Calculated properties

| compound | symmetry | system | method | result | experiment |
|---|---|---|---|---|---|
| Y2Sc3GaN6 | P3m1 | Sr substituting for Y (site 2 of 2), 1 in 8 | DFT-PBEsol | unit-cell edge length a 3.253 Å; c-axis lattice parameter 15.73 Å; average nearest-neighbor distance at the 6-coordinate dopant site 2.475 Å; lattice volume change on a per-atom basis 0.896 % | - |
| half-Heusler CoSbTi | - | - | DFT (r2SCAN) | unit-cell edge length a 5.853 Å | a = 5.883 Å (C1b half-Heusler, X-ray powder diffraction) |
| ordered Ta0.5Nb0.5P | Imm2 | - | DFT-PBE | unit-cell edge length a 3.333 Å; cell length b 3.347 Å; c-axis lattice parameter 11.42 Å | - |
| FMnSbSr | P4/nmm | - | DFT-PBEsol | unit-cell edge length a 4.210 Å; c-axis lattice parameter 9.369 Å | - |
| ordered Ga0.75Al0.25P | P-4m2 | - | DFT-PBE | unit-cell edge length a 3.898 Å; c-axis lattice parameter 10.99 Å | - |
| LaNb2O8Y | C2 | - | DFT-PBEsol | unit-cell edge length a 7.112 Å; cell length b 11.15 Å; c-axis lattice parameter 5.107 Å | - |
| CsCl-type GaIr | - | Si_Ga center, 1 out of 16 | DFT-PBEsol | unit-cell edge length a 3.019 Å; average nearest-neighbor distance at the 8-coordinate dopant site 2.557 Å; lattice volume change on a per-atom basis -0.255 % | - |
| Fe3Sn | P63/mmc | - | DFT-PBEsol | unit-cell edge length a 5.353 Å; c-axis lattice parameter 4.253 Å; crystallographic density Dx 9.008 g cm⁻³; average nearest-neighbor distance 2.498 Å; shortest interatomic distance d_min 2.438 Å | a = 5.462, c = 4.349 Å (powder XRD) |
| tetragonal GeO2 | - | - | DFT-PBE | unit-cell edge length a 4.487 Å; c-axis lattice parameter 2.905 Å | a = 4.396 Å (298 K, X-ray powder diffraction) |
| CaPd5 | P6/mmm | Sr_Ca center, biaxial ε∥ = +1.6% on (0001), doping level 1/6 | DFT-PBEsol | unit-cell edge length a 5.341 Å; c-axis lattice parameter 4.343 Å; average nearest-neighbor distance at the 18-coordinate dopant site 3.344 Å; lattice volume change on a per-atom basis 0.123 % | - |
| ordered Hf0.8Ti0.2C | C2/m | Sc_Hf center (site 2 of 2), 1 out of 12 | DFT (r2SCAN) | unit-cell edge length a 5.619 Å; cell length b 3.244 Å; c-axis lattice parameter 13.34 Å; average nearest-neighbor distance at the 6-coordinate dopant site 2.329 Å; lattice volume change on a per-atom basis -0.003 % | - |
| ordered GaSe0.5S0.5 | P-6m2 | - | PBE+D3(BJ) | unit-cell edge length a 3.693 Å; c-axis lattice parameter 15.70 Å | - |